DFT results

Q: What does DFT (r2SCAN) give for YbIn2 (space group P6_3/mmc, No. 194)?
A: The volume per atom is 26 Å^3/atom.

Q: What does r2SCAN+rVV10 give for CsNiCl3-type CsCdBr3?
A: The volume per atom is 34 Å^3/atom.
In the lab, CsCdBr3 (P63mc) shows a volume of 34.87 Å³/atom (293 K, diffraction).

Task: estimate the DFT (r2SCAN) result for LiPN2 (space group I-42d).
Answer: volume per atom 9 Å^3/atom
As measured, it has a volume of 9.31 Å³/atom (diffraction).

Task: estimate the DFT (r2SCAN) result for Ba2BiO4 (space group I4/mmm, No. 139).
Answer: volume per atom 18 Å^3/atom

Q: What does DFT (r2SCAN) give for Ti3W (space group Fm-3m, No. 225)?
A: The volume per atom is 17 Å^3/atom.

Task: estimate the DFT (r2SCAN) result for Bi6MoO12 (space group R-3, No. 148).
Answer: volume per atom 15 Å^3/atom

Q: What does r2SCAN+rVV10 give for Y2Cl3 (space group C2/m, No. 12)?
A: The volume per atom is 26 Å^3/atom.

Task: estimate the r2SCAN+U result for SrMn3(P2O7)2 (space group P2_1/c, No. 14).
Answer: volume per atom 12 Å^3/atom
In experiments on it, the volume is 12.17 Å³/atom (293 K, diffraction).